Computed values

| Compound | Space group | Theory | Remark | V/N [A^3/atom] | experimental value |
|---|---|---|---|---|---|
| Co3LiGa2 | P4/mmm | r2SCAN meta-GGA | doubtful | 12 | - |
| Fe2Pt2PdNi3 | C2/m | DFT (PBEsol) | - | 13 | - |
| NiCo3 | Pm-3m | MACE-MPA-0 (machine-learned potential) | - | 11 | - |
| LaTlSSe | R3m | r2SCAN meta-GGA | - | 31 | - |
| Sc3PdO | I4/mcm | r2SCAN meta-GGA | - | 16 | - |
| Hf3NiGe2 | Pnma | DFT (PBEsol) | - | 17 | - |
| SrBi2HfS6 | R3 | MACE-MPA-0 (machine-learned potential) | - | 27 | - |
| BaSrCu2Si2 | P-3m1 | DFT (PBEsol) | - | 23 | - |
| Y2GeSb | Cmcm | r2SCAN meta-GGA | - | 26 | - |
| WCr | Imma | r2SCAN meta-GGA | - | 14 | - |
| Lu4ZrTi3O14 | R-3m | DFT (PBEsol) | - | 12 | - |
| Ca2Sn2AsP | P4mm | PET-OMAD-S (machine-learned potential) | - | 26 | - |
| La8Al2Sb2Se3S | C2/m | DFT (PBEsol) | - | 30 | - |
| CsCuSe | Cmcm | DFT (PBEsol) | - | 35 | - |
| Sr8MgIn2 | Immm | PET-OMat-S (machine-learned potential) | - | 42 | - |
| PuOCl | P4/nmm | DFT (PBEsol) | - | 17 | volume 18.22 Å³/atom (diffraction) |
| PdZrAs2 | P4/nmm | PET-OMat-S (machine-learned potential) | - | 18 | - |
| La2YSb2 | P4/mbm | DFT (PBEsol) | - | 30 | - |
| Sc5GeSe5 | C2/m | PET-OMAD-S (machine-learned potential) | - | 21 | - |
| Pt2AuPd5 | I4/mmm | r2SCAN meta-GGA | - | 15 | - |
| In2S3 | Cmc21 | rVV10 | - | 25 | In2S3 (R-3c): volume 21.83 Å³/atom (diffraction) |
| Ba4Pb2HfO8 | I4/mmm | HSE06 hybrid DFT | - | 20 | - |
| Cr3Au5 | Cmmm | DFT (PBEsol) | not the ground state; doubtful: it relaxed to a cell whose proportions differ from the given one's by over 8% | 16 | - |
| MgZrO3 | R-3 | rigid-ion Morse (force field) | - | 12 | - |